Simulation summary

Q: What does r2SCAN give for WNiRhPt3 (Cmcm)?
A: The states at the Fermi level per eV per atom of its element (W 5d) is 0.65, the states at the Fermi level per eV per atom of its element (Ni 3d) is 1.15, the states at the Fermi level per eV per atom of its element (Rh 4d) is 0.70 and the states at the Fermi level per eV per atom of its element (Pt 5d) is 0.49.

Q: What does r2SCAN + SOC give for C12H10O2S2 (P21/c)?
A: The valence spin splitting is 0.00 meV, the valence spin splitting coefficient α is 0.00 eV Å, the conduction spin splitting is 0.00 meV and the conduction spin splitting coefficient α is 0.00 eV Å.

Q: What does r2SCAN+rVV10 give for PaHSeI (R3m)?
A: The formation energy is -1.17 eV/atom.

Q: What does r2SCAN give for FeCo6 (R-3m)?
A: The plasma frequency is 7.32 eV, the rms Fermi velocity is 4.96 ×10⁵ m/s, the resistivity times mean free path is 6.18 ×10⁻¹⁶ Ω m², the lowest plasma frequency is 7.05 eV, the highest plasma frequency is 7.45 eV and the resistivity times mean free path along best axis is 5.93 ×10⁻¹⁶ Ω m².

Task: estimate the r2SCAN result for Pd5Cd (Cmmm).
Answer: mean Bader basin volume (Pd) 15.8 Å³ and mean Bader basin volume (Cd) 14.3 Å³

Task: estimate the r2SCAN result for ZrTi2Si (Cmcm).
Answer: permittivity at 633 nm (ε1) -0.44 and permittivity at 633 nm (ε2) 18

Task: estimate the r2SCAN result for Zr3MoAl8 (R3m).
Answer: shear modulus 95.7 GPa, Young's modulus 231 GPa, Poisson ratio 0.21, density 4.82 g/cm³, hydrostatic bulk modulus 131 GPa and universal anisotropy index 0.01

Task: estimate the r2SCAN result for A15 Mo3Ir (remark: metallic, and in good metals electrons carry most of the heat).
Answer: bulk over shear modulus 2.54, longitudinal sound speed 5.92 km/s, transverse sound speed 3.01 km/s, mean sound speed 3.37 km/s, Debye temperature 404 K and minimum lattice thermal conductivity 1.1 W/(m K)
In the lab, Mo3Ir (Pm-3n) shows a Debye temperature of 452 K (calorimetric, specific heat).

Task: estimate the r2SCAN result for Ba2Ca6Pt (Fm-3m).
Answer: electrons per atom (filled shells, Ba 5p) 6.0, band centre from the Fermi level (filled shells, Ba 5p) -14.54 eV, electrons per atom (filled shells, Pt 5d) 9.5 and band centre from the Fermi level (filled shells, Pt 5d) -3.28 eV

Task: estimate the r2SCAN result for NbCoPt6 (C2/m).
Answer: mean Bader basin volume (Nb) 11.4 Å³, mean Bader basin volume (Co) 10.2 Å³ and mean Bader basin volume (Pt) 16.6 Å³

Task: estimate the r2SCAN+rVV10 result for Tl3PS4 (Pnma).
Answer: electron density of states mass 2.4 m_e, effective density of conduction states at 300 K 9.6e+19 per cm³, distance to the next conduction band 0.00 eV, hole mass 1.1 m_e, hole density of states mass 2.3 m_e and effective density of valence states at 300 K 8.6e+19 per cm³

Q: What does r2SCAN give for GdMnSi (P4/nmm)?
A: The magnetic moment is 2.62 μB/atom.
Experiment gives GdMnSi (P4/nmm) a saturation moment per atom of 1.667 μB (magnetisation).

Task: estimate the r2SCAN+rVV10 result for C5H5BrN2 (P21/c).
Answer: bulk over shear modulus 2.63, longitudinal sound speed 2.99 km/s, transverse sound speed 1.50 km/s, mean sound speed 1.68 km/s, Debye temperature 227 K and minimum lattice thermal conductivity 0.68 W/(m K)

Task: estimate the r2SCAN result for Mn2Co2Ni2InGa (P-4m2).
Answer: states at the Fermi level per eV per atom of its element (Mn 3d) 0.29, states at the Fermi level per eV per atom of its element (Co 3d) 0.28, states at the Fermi level per eV per atom of its element (Ni 3d) 0.19, states at the Fermi level per eV per atom of its element (In 5s) 0.032, states at the Fermi level per eV per atom of its element (In 5p) 0.22 and states at the Fermi level per eV per atom of its element (Ga 4s) 0.041

Task: estimate the HSE06 result for K2BiF5 (Pnma).
Answer: calculated band gap 6.19 eV

Task: estimate the r2SCAN result for La3MnFeS7 (P63).
Answer: magnetic moment 0.00 μB/atom